Simulation summary

D03 Fe₃Ga (space group No. 225), [001], [110] shear strain component = +6.75% by r2SCAN meta-GGA (remark: without LO-TO splitting) => highest-frequency Γ mode without LO–TO splitting 325 cm-1
Mo₂GaC (space group No. 166), using the Cr₂GaC cell parameters by HSE06 hybrid DFT (remark: without LO-TO splitting) => highest-frequency Γ mode without LO–TO splitting 676 cm-1
rhombohedral La₂MnNiO₆ by DFT (PBEsol) (remark: without LO-TO splitting) => highest-frequency Γ mode without LO–TO splitting 641 cm-1
Y2GeO5 (space group Cmc21), on the lattice of Bi2GeO5 by r2SCAN meta-GGA (remark: without LO-TO splitting) => highest-frequency Γ mode without LO–TO splitting 799 cm-1
hexagonal gallium telluride (space group No. 194), [112̄0], [11̄00] shear strain component = +5.4% by DFT-LDA (remark: without LO-TO splitting) => highest-frequency Γ mode without LO–TO splitting 291 cm-1; vs lab value: GaTe (P63/mmc): highest zone-centre phonon = 287.1 cm⁻¹ (film, micro-Raman)
oxide argyrodite Li₆PO₅Br, using the Li₆PO₅Cl cell parameters by SOGGA (remark: without LO-TO splitting) => highest-frequency Γ mode without LO–TO splitting 1016 cm-1
InAl₂GaAs₂Sb₂ (space group No. 6), (010)-plane biaxial strain: +0.75% by DFT (PBEsol) (remark: without LO-TO splitting) => highest-frequency Γ mode without LO–TO splitting 344 cm-1
wolframite-type nickel molybdate (space group No. 13), (001)-plane biaxial strain: -2% by DFT (PBEsol) (remark: not the ground state; without LO-TO splitting) => highest-frequency Γ mode without LO–TO splitting 788 cm-1; vs lab value: unstrained NiMoO4 (P2/c): highest zone-centre phonon = 852 cm⁻¹ (polycrystal, 295 K, Raman spectroscopy)
GePbSi₂C₃Sn (space group No. 8) by PET-MAD-S 1.6 (machine-learned potential) (remark: without LO-TO splitting) => highest-frequency Γ mode without LO–TO splitting 736 cm-1
chalcopyrite silver indium sulfide (space group No. 122), under uniaxial strain of +2% in the [100] direction by SevenNet-0 (machine-learned potential) (remark: without LO-TO splitting) => highest-frequency Γ mode without LO–TO splitting 291 cm-1
Sc₂HfCu (space group No. 123), under uniaxial strain of +1% in the [001] direction by BEEF-vdW (remark: without LO-TO splitting) => highest-frequency Γ mode without LO–TO splitting 178 cm-1
Ti₂TaAl₃ (space group No. 65) by PET-OMat-S (machine-learned potential) (remark: without LO-TO splitting) => highest-frequency Γ mode without LO–TO splitting 303 cm-1
Ta₃C₂ (space group No. 167) by HSE06 hybrid DFT (remark: without LO-TO splitting) => highest-frequency Γ mode without LO–TO splitting 717 cm-1
Ru₂MnGa (space group No. 225), using the Co₂MnGa cell parameters by SevenNet-l3i5 (machine-learned potential) (remark: without LO-TO splitting) => highest-frequency Γ mode without LO–TO splitting 272 cm-1
CsLiZnSe₂ (space group No. 119), using the CsLiZnS₂ cell parameters by r²SCAN+D3(BJ) (remark: without LO-TO splitting) => highest-frequency Γ mode without LO–TO splitting 422 cm-1
ZrGa2Ge (space group I4/mmm) by DFT (PBEsol) (remark: without LO-TO splitting) => highest-frequency Γ mode without LO–TO splitting 249 cm-1